Computed values

* FTbTe (P4/nmm, #129): MS-B86bl (remark: doubtful: it includes the strain energy of another functional's geometry) formation energy -2.5 eV per atom
* Br2CuFeI2 (P1, #1), +1% biaxial strain in the (001) plane: HSE06 hybrid DFT volume 37 Å³ per atom
* Al7As3Bi4 (R3m, #160): HSE06 hybrid DFT (remark: doubtful: it includes the strain energy of another functional's geometry) formation energy -0.2 eV per atom
* C5H7I2N5 (Pnma): HSE06+D3 computed band gap 2.8 eV
* GeNbTa (I4/mmm, #139): DFT-LDA density of states within about 0.2 eV of the Fermi level 0.573 states/eV per atom
* Mo5Ta2 (R-3m, #166): r2SCAN meta-GGA volume 16 Å³ per atom
* Al2O6Te (P-31m, #162): r2SCAN meta-GGA formation energy -2.4 eV per atom
* Cl2IInLi2 (I-42m, #121): rMS-RPBEl computed band gap 3.0 eV
* Lu3O8 (P-62m, #189): HSE06 hybrid DFT density of states within about 0.4 eV of the Fermi level 0.415 states/eV per atom
* SiNH6F (R3m), at 0.5 GPa: rev-vdW-DF2 median energy of the optical transitions 9.867 eV
* ZrTe (zirconium monotelluride) (P-6m2, #187), +2.4% uniaxial strain along [11-20]: r²SCAN-L computed band gap 0.0 eV
* F6ITl (R-3m, #166): DFT (PBEsol) formation energy -1.7 eV per atom
* Co3In2 (P-3m1, #164): TM formation energy 0.2 eV per atom
* CrIr6Mo (P4/mmm, #123), -1.5% uniaxial strain along [100]: r2SCAN meta-GGA computed band gap 0.0 eV
* Gd2S3-type scandium oxide (Pnma, #62): DFT (PBEsol) shear modulus (Hill average) 81.70 GPa, Young's modulus (Hill average) 214.0 GPa, Poisson's ratio (Hill average) 0.309, longitudinal speed of sound in a polycrystal 8.116 km/s, transverse speed of sound in a polycrystal 4.263 km/s [experiment: Sc2O3 (Ia-3): shear modulus 90.5 GPa (on a polycrystal), Young's modulus 228 GPa (polycrystal, 99.8% dense, ultrasonic pulse-echo), Poisson's ratio 0.288 (polycrystal, 99.8% dense, ultrasonic pulse-echo), longitudinal speed of sound 8.803 km/s (polycrystal, 99.8% dense, ultrasonic pulse-echo), transverse speed of sound 4.8 km/s (at room temperature, by ultrasonic pulse-echo, on a polycrystal)]
* Co6FeW (I4/mmm, #139), on the lattice of WFeIr6: r2SCAN meta-GGA density of states within about 0.4 eV of the Fermi level 1.163 states/eV per atom, spin polarisation near the Fermi level -13.52 %, largest spin moment on one atom 3.354 μB
* γ-titanium aluminide: MACE-MPA-0 (machine-learned potential) volume 16 Å³ per atom
* Al5CoNbRu5 (I-4m2, #119): r2SCAN meta-GGA volume 13 Å³ per atom
* Pt3SnTe8 (P2/m, #10): DFT (PBEsol) (remark: doubtful: it relaxed to a cell whose proportions differ from the given one's by over 8%) formation energy -0.3 eV per atom
* AlGa3S2Se2 (P3m1, #156), -1.2% uniaxial strain along [1-100]: r²SCAN+D3(BJ) volume 23 Å³ per atom
* L10 RhV, +1% uniaxial strain along [100]: HSE06 hybrid DFT density of states within about 0.2 eV of the Fermi level 0.784 states/eV per atom, mean Fermi velocity 5.894 10⁵ m/s, energy relative to the unstrained cell 1.556 meV/atom, uniaxial stress, positive in tension 3.498 GPa
* Hg3Zn3S4Se2 (P3m1), -1.5% uniaxial strain along [11-20]: r2SCAN meta-GGA energy relative to the unstrained cell 0.994 meV/atom, uniaxial stress, positive in tension -0.874 GPa
* Co3Si5W (I-4m2, #119), +1.6% biaxial strain in the (001) plane, other dimensions held: GFN1-xTB (tight binding) energy relative to the unstrained cell 8.041 meV/atom, mean in-plane stress, positive in tension 5.326 GPa
* XeF2 (I4/mmm): r²SCAN+D3(BJ) volume 21 Å³ per atom